Simulation summary

| crystal | space group | system | expt. | method | average volume per atom [Å³ per atom] |
|---|---|---|---|---|---|
| HgMgS2 | Pna2_1, #33 | - | - | r²SCAN+rVV10 | 24.0 |
| Bi3Sc3Si4 | P2/m, #10 | - | - | r²SCAN+rVV10 | 22.8 |
| BaCa4Te5 | R-3m, #166 | - | - | r²SCAN+rVV10 | 34.1 |
| Ga2Ge7 | R-3m, #166 | - | - | r²SCAN | 22.5 |
| ZrV2O6 | Pbcn | - | - | r²SCAN+U | 10.2 |
| BeGe2P2 | I-4m2 | - | - | r²SCAN+rVV10 | 18.4 |
| Ge2O5Sn | P-3, #147 | - | - | r²SCAN+rVV10 | 12.6 |
| wurtzite lithium fluoride | P6_3mc, #186 | - | LiF (Fm-3m): volume = 8.17 Å³/atom (diffraction) | r²SCAN | 9.8 |
| NiO4RuZn | Imm2, #44 | - | - | r²SCAN+U | 10.7 |
| O6Sc2Sr3 | Cmcm, #63 | - | - | HSE06 | 15.0 |
| Co2LuTl | Pmma, #51 | - | - | PBEsol | 17.0 |
| zirconium titanate (ZrTiO4) | C2/c, #15 | - | - | r²SCAN | 10.6 |
| LaO5W | P2_1/c, #14 | - | - | r²SCAN+rVV10 | 15.9 |
| Sc2Se6SiSn | P-1, #2 | - | - | r²SCAN+rVV10 | 27.1 |
| SnNb2O7 | P21/c | - | - | r²SCAN+rVV10 | 11.9 |
| Hf2O5Sr | P2_1/c, #14 | - | - | r²SCAN | 11.6 |
| IrNi11 | P4/mmm, #123 | - | - | r²SCAN | 10.9 |
| MnCoAl2 | P4/mmm | - | - | r²SCAN | 12.4 |
| vanadium(IV) selenide (VSe2) | P-3m1, #164 | - | - | LDA | 18.1 |
| Cu7Ni2H6Si12CO38 | P-1 | - | - | r²SCAN+U+rVV10 | 10.8 |
| Cu2CdGeSe2S2 | C2 | - | - | r²SCAN | 21.4 |
| RuPd3P5 | P1 | - | - | r²SCAN+rVV10 | 16.7 |
| InMo2O6 | C2/m | - | - | r²SCAN | 11.7 |
| KLaN2Ni | Pnma, #62 | - | - | r²SCAN | 20.1 |
| Hf3NbFe2 | Fd-3m | - | - | r²SCAN | 17.8 |
| B4FeZr3 | Pmmm, #47 | spin polarization neglected | - | r²SCAN | 11.8 |
| Ba2Sb2Te5 | Pnma, #62 | - | - | r²SCAN | 36.8 |
| CaTe5Ti2 | P-1, #2 | - | - | r²SCAN | 31.3 |
| BiNb2O7 | P21/c | - | - | r²SCAN+rVV10 | 13.5 |
| CaRuSiSe5 | Pc | - | - | r²SCAN | 24.4 |
| Ti7Ge | Ama2 | - | - | r²SCAN | 16.9 |
| Al2S4Ti | P4_122, #91 | - | - | r²SCAN+rVV10 | 18.2 |